Calculated properties

[r2SCAN] RbBi₃O₄I₂ [Amm2, orthorhombic]: theoretical band gap E_g = 2.1 eV
[r2SCAN] Ni-Au-In compound NiAuIn [Imma, orthorhombic], (011) surface plane (remark: on (011), O next to In, H to Ni): r²SCAN barrier height ΔE‡ for dissociating adsorbed H₂O = 0.92 eV, r²SCAN barrier height E_b for dissociative chemisorption of gaseous H₂O = 0.45 eV, E_TS for H₂O dissociation in r2SCAN = 0.454 eV
[HSEsol] tricalcium tungstate [P2₁/c, monoclinic]: theoretical band gap E_g = 4.8 eV [experimental value: band gap 3.6 eV (powder, diffuse reflectance)]
[r²SCAN+rVV10] SrY2O2 [I4/mmm], (103) surface: E_surf = 0.7 J/m2
[r2SCAN] Mn-Co-Ga compound Mn₆Co₅Ga [Cmmm, orthorhombic]: G-modulus = 100 GPa, modulus of elasticity = 246 GPa
[r2SCAN] Sn₆SiO₈ [P6₃mc, hexagonal]: ε_∞ (r2SCAN) = 5.13
[HSE06] YInSe₃ (yttrium indium selenide) [Pnma, orthorhombic]: theoretical band gap E_g = 1.2 eV
[r2SCAN] Ca2PuRu2 [C2/c]: maximum magnetic moment on an individual atom = 3.87 μ_B, magnetisation μ_0M = 0.39 T, abs(P(E_F)) = 9 %, energy of the lowest non-ferromagnetic order relative to the ferromagnetic state = 7 meV per magnetic atom
[HSE06 with spin-orbit coupling] ZnIn2SnAs4 [I-42m]: HSE06+SOC band gap = 0.43 eV, HSE06 valence-band split-off energy = 0.380 eV, VBM spin splitting (HSE06) = 0.000 meV, VBM k-linear spin-splitting strength (HSE06+SOC) = 0.08 eV Å, Rashba contribution to the spin texture at the valence band edge (HSE06) = 0.00 %, spin splitting at the bottom of the conduction band with the HSE06 hybrid functional = 0.000 meV
[r²SCAN+rVV10] CdBeSe₂ (cadmium beryllium selenide) [Pna2₁, orthorhombic]: ρ_calc = 5.27 g/cm³, ΔE vs. competing phases = 20 meV per atom, atomisation energy per atom = 3.46 eV/atom
[r2SCAN] W-Al compound WAl [P4/nmm, tetragonal], (001) surface plane: E_surf = 1.3 J/m2
[PBE0] X2-Sc2SiO5 [C2/c]: theoretical band gap E_g = 7.2 eV
[r²SCAN+rVV10] PbTiO₄ (lead titanium oxide) [P4/n, tetragonal]: volume = 15 Å3/atom
[r2SCAN] BiCu₃O₆ (bismuth copper oxide) [Cmmm, orthorhombic]: K_0 = 164 GPa
[r2SCAN] Be₃₅PdSe₃₆ (beryllium palladium selenide) [Cm, monoclinic]: maximum magnetic moment on an individual atom = 0.79 μ_B, magnetisation μ_0M = 0.00 T, energy of the lowest non-ferromagnetic order relative to the ferromagnetic state = -22 meV per magnetic atom
[r2SCAN] LuPa₂O₆ (lutetium protactinium oxide) [Immm, orthorhombic] (remark: the magnetic order is undecided): maximum magnetic moment on an individual atom = 0.41 μ_B, magnetisation μ_0M = 0.10 T, abs(P(E_F)) = 99 %, energy of the lowest non-ferromagnetic order relative to the ferromagnetic state = 5 meV per magnetic atom
[r2SCAN] cubic cadmium peroxide [Pa-3, cubic]: K_0 = 126 GPa
[r2SCAN] Sr₂NiGe₃ (strontium nickel germanide) [P6/mmm, hexagonal]: volume = 24 Å3/atom
[RPBE] Ga₂SbTe₃ [Immm, orthorhombic], (001) surface plane: E_surf = 0.1 J/m2
[r2SCAN] LaYSiO₄(CN₂) [P2₁/c, monoclinic]: theoretical band gap E_g = 4.3 eV
[r²SCAN+rVV10] Hf5NiSb3 [P63/mcm]: net spin moment = 0.0 μ_B/atom
[r2SCAN] AuCu3-type ScIn3 [Pm-3m]: net spin moment = 0.0 μ_B/atom
[r²SCAN+rVV10] Ba-In compound BaIn₂ [Imma, orthorhombic]: equilibrium crystal shape (ECS) elongation = 1.24, flatness of the equilibrium crystal shape = 1.025, area fraction of the dominant facet family in the Wulff shape = 40 %, weighted surface energy of the Wulff shape = 0.71 J/m2, 5 nm particle formation energy = -0.482 eV/atom, ECS sphericity = 0.93
[r2SCAN] Ti₃CuN (titanium copper nitride) [Cmcm, orthorhombic], (150) surface plane: workfunction = 3.6 eV
[r2SCAN] Ti4NiC2 [I4/mmm]: G-modulus = 106 GPa, modulus of elasticity = 267 GPa
[r2SCAN] CaTi₄N₆ (calcium titanium nitride) [C2/m, monoclinic]: volume = 11 Å3/atom
[r2SCAN] Nb5Ir [Cmmm]: volume = 17 Å3/atom
[r²SCAN's harmonic phonons] pyrochlore indium germanate: zero-point renormalization of the band gap at fixed lattice parameters (r2SCAN phonons) = -448 meV, phonon-induced bandgap shift ΔE_g at T = 300 K (r2SCAN phonons, no thermal expansion) = -552 meV
[r2SCAN] olivine-type Mg₂SnS₄: formation energy per atom = -1.2 eV/atom
[r2SCAN] NbFe3Al2 [C2/m]: volume = 13 Å3/atom
[r2SCAN] SrYCl₅ (strontium yttrium chloride) [C2/c, monoclinic], (11-1) surface plane: E_surf = 0.2 J/m2
[r2SCAN] Mn-Co compound MnCo [Pm-3m, cubic]: direction-averaged CLTE at 300 K (full QHA with r2SCAN) = 9.4 ppm/°C, r²SCAN fraction of the positive part of CTE(300 K) compensated by modes with γ_i < 0 = 0.00 %